Computed values

Formula; Symmetry; System; Method; Result; measured
AlPb; C2/m; -; DFT (PBEsol); "a-axis lattice constant 11.21 Å; b-axis length 3.335 Å; length of lattice vector c 5.454 Å; density 8.119 g/cm³; average nearest-neighbor distance 2.978 Å; interaxial angle β in the conventional cell 110.0 degrees"; -
ScInO3; R32; at a pressure of 4 GPa; DFT (PBEsol); "a-axis lattice constant 5.367 Å; length of lattice vector c 14.29 Å; density 5.805 g/cm³; average nearest-neighbor distance 2.078 Å; shortest Sc–X distance (X in the first shell) 2.052 Å; maximum distance from Sc to its first-shell neighbors 2.168 Å"; -
zinc-blende ZnS; F-43m; -; r2SCAN meta-GGA; "a-axis lattice constant 5.377 Å; density 4.162 g/cm³; average nearest-neighbor distance 2.328 Å"; a = 5.436 Å (β (zincblende)), density = 4.1 g/cm³ (zinc blende, average for mineral)
Mg3Zn3Al4N8; C2; uniaxial strain ε = -3% along [010]; r2SCAN meta-GGA; "a-axis lattice constant 10.89 Å; b-axis length 6.577 Å; length of lattice vector c 5.587 Å; density 4.062 g/cm³; average nearest-neighbor distance 1.925 Å; shortest Mg–X distance (X in the first shell) 2.028 Å"; -
eta2-AlCu; C2/m; -; DFT (PBE); "a-axis lattice constant 12.11 Å; b-axis length 4.101 Å; length of lattice vector c 6.926 Å; density 5.318 g/cm³; average nearest-neighbor distance 2.474 Å; interaxial angle β in the conventional cell 124.7 degrees"; density = 5.31 g/cm³ (η)
Fe3NiCr8O16; P1; -; PBE+U; "a-axis lattice constant 6.034 Å; b-axis length 6.059 Å; length of lattice vector c 8.467 Å"; -
Hf3Ni2Si3; Cmcm; under biaxial strain of -1% in the (001) plane; DFT (PBE); "a-axis lattice constant 3.810 Å; b-axis length 9.769 Å; length of lattice vector c 13.02 Å; density 10.10 g/cm³; average nearest-neighbor distance 2.450 Å; shortest Si–X distance (X in the first shell) 2.266 Å"; "Hf3Ni2Si3 (Cmcm): a = 3.831, b = 9.862, c = 13.003 Å (diffraction, on the paper's own axes); unstrained Hf3Ni2Si3 (orthorhombic, Cmcm): density = 9.97 g/cm³ (X-ray density, X-ray diffraction)"
Sc2AlBiO6; R3; 100% unlike-species pairs, R3 ordering; DFT (PBEsol); "a-axis lattice constant 5.347 Å; length of lattice vector c 14.35 Å; density 5.916 g/cm³; average nearest-neighbor distance 2.005 Å"; -